First-principles data

- Zr4BN3 [Pm-3m]: DFT-r2SCAN (remark: without LO-TO splitting) highest-frequency Γ mode without LO–TO splitting 570 1/cm
- ordered In0.5Al0.5P0.5As0.5 [Pmm2, No. 25]: DFT (LDA) mean atomic volume 23.5 Å³ per atom
- ZrNbSn [I4/mmm, No. 139]: DFT-PBEsol single-crystal elastic constant C33 241.3 GPa, single-crystal elastic constant C44 45.83 GPa, VRH Poisson's ratio 0.351
- LiTiRhPb [F-43m, No. 216], uniaxial strain ∥ [001]: +1%: DFT-r2SCAN (remark: without LO-TO splitting) highest-frequency Γ mode without LO–TO splitting 379 1/cm
- hafnium triselenide (HfSe3) [P2_1/m, No. 11], uniaxial strain ∥ [010]: -0.75%: r²SCAN+D3(BJ) first-shell Hf bond distance (max.) 2.874 Å, mean strain normal to the load axis 0.185 %
- VReS3Se [P3m1, No. 156]: vdW-DF2 mean atomic volume 20.5 Å³ per atom
- Ir7Rh [Fm-3m]: GFN1-xTB (tight binding) bulk modulus B_0 211 GPa
- ordered Cd0.5Zn0.5S0.5Se0.5 [Pmm2, No. 25]: Stillinger-Weber (force field) mean atomic volume 23.7 Å³ per atom
- Sc3GaO [Pm-3m]: PET-OMat-S (machine-learned potential) mean atomic volume 16.6 Å³ per atom
- HfTa3Ga4Sb4 [I4mm, No. 107]: vdW-DF-cx (remark: doubtful: it includes the strain energy of another functional's geometry) formation energy from the elements -0.22 eV/atom
- ordered Mg0.5Hg0.5O [R-3m, No. 166], at 8 GPa: DFT-HSE06 mean atomic volume 12.5 Å³ per atom
- K4GaBr5 [I4, No. 79]: DFT-r2SCAN harmonic average of the effective mass of holes over crystal directions 1.241 m_0
- BaMgW2O8 [I-4m2, No. 119]: DFT-PBEsol (remark: doubtful) harmonic average of the effective mass of holes over crystal directions 2.021 m_0
- ordered HgIn0.5Al0.5I2 [P1, No. 1], (001) plane strained biaxially by +2.25%, remaining dimensions unchanged: optB88-vdW calculated smallest direct gap 2.000 eV
- Pt4S3Se5 [P3m1], +3% biaxial strain in the (0001) plane: DFT (LDA) density of states N(E) averaged over approximately E_F ± 0.4 eV 0.274 states/eV per atom
- ordered In0.6Al0.4P0.4Sb0.6 [R3m, No. 160]: HISS mean atomic volume 28.4 Å³ per atom
- La2BiO2 [I4/mmm, No. 139], biaxially strained by +1.6% in the (001) plane: SevenNet-l3i5 (machine-learned potential) mean atomic volume 24.3 Å³ per atom
- CoAl2 [P-62m]: HISS calculated VBM–CBM gap 0.00 eV
- Ga3VO7 [R3m, No. 160], biaxially strained by +1% in the (11-20) plane: DFT-r2SCAN out-of-plane strain normal to (11-20) -1.039 %
- BeCd2ZnS4 [R3m, No. 160]: PET-OMAD-S (machine-learned potential) bulk modulus B_0 68 GPa
- BNbO4 [I-4]: DFT-PBEsol mean atomic volume 18.3 Å³ per atom; vs observed: BNbO4 (I41/amd): volume 8.81 Å³/atom (diffraction)
- Nb2W2O11 [R-3m, No. 166]: r²SCAN+D3(BJ) mean atomic volume 15.5 Å³ per atom
- NaIn3P2Se2 [P-4m2, No. 115]: PBEsol+D3(BJ) lowest zone-center optical phonon frequency (negative if imaginary) 28.51 1/cm
- CaCd2PdPt [Cmcm, No. 63], lattice parameters set to CaMg2PdPt values: DFT-r2SCAN density of states N(E) averaged over approximately E_F ± 0.2 eV 0.329 states/eV per atom